Computed values

Compound, Symmetry, Case, experiment, Method, ΔEf [eV atom⁻¹]
rhombohedral CsMg4P3, #166, -, -, r²SCAN+rVV10, -0.8
tetragonal GeNdTi, #129, -, -, r²SCAN, -0.7
A15 triniobium aluminide, #223, -, "formation enthalpy -77 kJ/mol, or -0.2 eV/atom (powder, 298 K, Knudsen effusion vapour pressure)", r²SCAN, -0.2
tetragonal GaInMgTe4, #82, -, -, r²SCAN+rVV10, -0.6
Th2ZnGa3, Fmmm, -, -, r²SCAN+rVV10, -0.7
Heusler LiAg2Sn, Fm-3m, -, -, r²SCAN, -0.2
monoclinic Ag8Ge7P24Si8W, #8, -, -, r²SCANh, -0.1
orthorhombic BaCuDyTe3, #63, -, -, r²SCAN+rVV10, -1.5
monoclinic Ir3La6Sn, #11, -, -, r²SCAN+rVV10, -0.7
orthorhombic LuO3V, #62, -, -, r²SCAN, -3.3
ilmenite-type ZnTiO3, R-3, -, "formation enthalpy -309.1 kcal/mol, or -2.681 eV/atom (298 K)", r²SCAN, -2.7
ZrTi2N, C2/m, -, -, r²SCAN, -1.0
orthorhombic yttrium sesquitelluride (Y2Te3), #70, -, -, r²SCAN+rVV10, -1.7
hexagonal AuCdZr, #194, -, -, r²SCAN, -0.5
orthorhombic CsNaO3Ti, #63, -, -, r²SCAN, -2.7
tetragonal Bi2MnTi4, #140, -, -, r²SCAN, -0.3
Ba3GaN3, P63/m, -, -, r²SCAN, -0.7
monoclinic ordered Cd0.5Zn0.5Te0.25Se0.75, #5, -, -, HSEsol, -0.7
MnIn7Ga24N32, P-43m, -, -, r²SCANh, -0.5
beta-tungsten monoboride, #63, -, "WB (α, tetragonal Bg α-MoB-type, I41/amd): formation enthalpy -63 kJ/mol (298 K)", r²SCAN, -0.4
orthorhombic CdCu2S4Si, #31, -, -, r²SCAN, -0.6
tetragonal BaKMg2Si2, #99, -, -, r²SCAN, -0.2
tetragonal CaF4La2S2, #139, -, -, r²SCAN, -3.7
orthorhombic Ga4Sr3, #71, -, -, r²SCAN, -0.5
Ga24MoB7N32, P1, -, -, r²SCAN, -0.6
tetragonal Al5Mn2Ti, #139, -, -, r²SCAN, -0.4
rhombohedral Nb6Pd7, #166, nonmagnetic calculation, -, r²SCAN, -0.2
monoclinic Bi5In2O12, #12, -, -, r²SCAN, -1.3
orthorhombic Bi2La4S9, #62, -, -, r²SCAN+rVV10, -1.8
monoclinic GaSe5Y5, #12, -, -, r²SCANh, -1.9
rhombohedral ordered Cu3NbTe3.75S0.25, #160, -, -, HSEsol, -0.4
monoclinic C2O12P2Sn4, #14, -, -, r²SCAN, -1.7